Computed values

| formula | space group | method | shear modulus [GPa] | Young's modulus [GPa] | experiment |
|---|---|---|---|---|---|
| Ta2NaN3 | P63/mmc, #194 | r2SCAN meta-GGA | 111 | 278 | - |
| BiAsSe3 | P21/c | r2SCAN+D4 | 14 | 34 | - |
| orthorhombic WO2 | Pnma | r2SCAN meta-GGA | 136 | 343 | - |
| Zn2BiBa3RbGe3O14 | P21, #4 | r2SCAN meta-GGA | 29 | 76 | - |
| MoInO4 | Cmmm, #65 | r2SCAN+U | 88 | 232 | - |
| Th4Ba2LiRbCO3F12 | Cmmm, #65 | r2SCAN+rVV10 | 50 | 129 | - |
| Pt3NiW2 | Pm, #6 | r2SCAN meta-GGA | 108 | 289 | - |
| rutile SnO2 | - | r2SCAN meta-GGA | 99 | 256 | shear modulus = 101.8 GPa (rutile), Young's modulus = 262 GPa (single crystal, Voigt-Reuss-Hill average of ultrasonic elastic constants) |
| MoDyO4Br | P-1, #2 | r2SCAN+rVV10 | 26 | 69 | - |
| B2 MnV | - | r2SCAN meta-GGA | 81 | 187 | - |
| Co2FeSi6 | P-3m1, #164 | r2SCAN meta-GGA | 66 | 176 | - |
| Hf2SiAs3 | P-4m2, #115 | r2SCAN meta-GGA | 61 | 157 | - |
| TaAlCa4O8 | P21/c, #14 | r2SCAN meta-GGA | 70 | 180 | - |
| Ag2SiS3 | C2/m, #12 | r2SCAN+rVV10 | 10 | 28 | - |
| NaSbP2O8 | C2/m, #12 | r2SCAN meta-GGA | 33 | 78 | - |
| Sn2RuTa3C | Fd-3m, #227 | GGA-PBEsol | 121 | 306 | - |
| Hf2PbCs2O6 | I4/mmm, #139 | r2SCAN meta-GGA | 31 | 80 | - |
| BeWSi10C12 | P-42m, #111 | r2SCAN meta-GGA | 165 | 396 | - |
| Sn2Zr | Fddd, #70 | r2SCAN meta-GGA | 61 | 150 | - |
| ScCa2Si2 | P4/mbm, #127 | r2SCAN meta-GGA | 50 | 118 | - |
| NbNi4As2 | P42/mnm | r2SCAN meta-GGA | 68 | 184 | - |
| V7O8 | Cm, #8 | r2SCAN+U | 82 | 211 | - |
| ZrLu2CaS6 | C2/c, #15 | r2SCAN+rVV10 | 33 | 80 | - |
| Zr4SnB2N2 | P-6m2 | GGA-PBEsol | 121 | 301 | - |